compound  space group  system  method  cell volume per atom [Å3/atom]  observed
alpha-SnO  P4/nmm  (100) in-plane biaxial strain of -0.8%  PBE+D3(BJ)  17.3  unstrained SnO (P4/nmm): volume 18.13 Å³/atom (296 K, diffraction)
Zr<sub>4</sub>C<sub>3</sub>  R-3m  -  MACE-MPA-0 (machine-learned potential)  15.0  -
Mg<sub>6</sub>S<sub>4</sub>SeTe  P3m1  -  MACE-MPA-0 (machine-learned potential)  25.7  -
Ge<sub>2</sub>Si<sub>3</sub>  Cm  (010) in-plane biaxial strain of -3%  Tersoff (force field)  20.1  -
Sb<sub>2</sub>AlP<sub>3</sub>  P-6m2  -  MACE-MPA-0 (machine-learned potential)  25.6  -
Ge<sub>3</sub>HfO<sub>8</sub>  Immm  +0.75% [010] uniaxial strain  PBEsol  10.3  -
wurtzite InAs  P6<sub>3</sub>mc  -  LDA  27.3  InAs (F-43m): volume 27.79 Å³/atom (diffraction)
SiSn  F-43m  -  PBEsol  27.0  -
Ni<sub>7</sub>FeMn<sub>6</sub>  P4/mmm  -  MEAM (force field)  11.7  -
Hg<sub>2</sub>STe  P3m1  (0001) in-plane biaxial strain of -1%  LDA  28.7  -
Ag<sub>2</sub>Na<sub>3</sub>F<sub>5</sub>  I4/mmm  -  PBE  14.4  -
cubic ZrO2  Fm-3m  at 6 GPa  rigid-ion Morse (force field)  10.8  ZrO2 (Fm-3m) at ambient pressure: volume 11.34 Å³/atom (diffraction)
sinoite (Si<sub>2</sub>N<sub>2</sub>O)  -  -  PBEsol+D3  11.9  volume 11.76 Å³/atom (diffraction)
A-La<sub>2</sub>O<sub>3</sub>  -  -  RPBE  17.1  La2O3 (Ia-3): volume 18.62 Å³/atom (diffraction)
Na2GeO3  Cmc21  -1.5% biaxial strain in the (001) plane  PET-OMat-S (machine-learned potential)  14.2  unstrained Na2GeO3 (Cmc21): volume 13.83 Å³/atom (diffraction)
Y2AlGaN4  Pm  -  SevenNet-l3i5 (machine-learned potential)  14.9  -
AgY<sub>6</sub>Ca  P-6m2  -  RPBE  32.2  -
GaInCu<sub>2</sub>O<sub>4</sub>  P-3m1  (0001) in-plane biaxial strain of -1.2%  PBE+D4  12.3  -
1T-SnSSe  -  -  PBE+D3(BJ)  23.9  -
Li2Zn3Te4  P-43m  -1.6% biaxial strain in the (111) plane  PBEsol  25.5  -
HfTe<sub>2</sub>  P-3m1  -4.5% [1-100] uniaxial strain  r²SCAN+rVV10  30.0  -
orthorhombic NiGe  -  -  PBE  13.7  volume 13.40 Å³/atom (diffraction)
AlAg<sub>5</sub>Sc<sub>2</sub>  R-3m  -1% [11-20] uniaxial strain  MACE-MPA-0 (machine-learned potential)  18.5  -
Nb<sub>5</sub>TaN<sub>6</sub>  Imm2  -3% [001] uniaxial strain  SevenNet-0 (machine-learned potential)  10.9  -
Al<sub>2</sub>ScYN<sub>4</sub>  Cmmm  under an applied pressure of 12 GPa  PET-MAD-S 1.6 (machine-learned potential)  10.4  -
Pd  I4/mmm  -  EAM (force field)  15.1  Pd (Fm-3m): volume 14.75 Å³/atom (diffraction)
NbW<sub>4</sub>C<sub>5</sub>  I4/mmm  -  PET-OMat-S (machine-learned potential)  10.7  -
β-CuI  P6<sub>3</sub>mc  -  GFN1-xTB (tight binding)  29.7  volume 28.51 Å³/atom (diffraction)
tetragonal HfNbO4  I41/amd  -0.75% equibiaxial strain in (100)  PBE  10.5  -
Sn<sub>2</sub>Si<sub>2</sub>CGe<sub>3</sub>  R3m  -  PET-MAD-S 1.6 (machine-learned potential)  21.6  -
Ge2BiSbTe5  R3m  at 3 GPa  rev-vdW-DF2  29.0  -
Ni<sub>2</sub>CoFe  Pmm2  -  EAM (force field)  11.1  -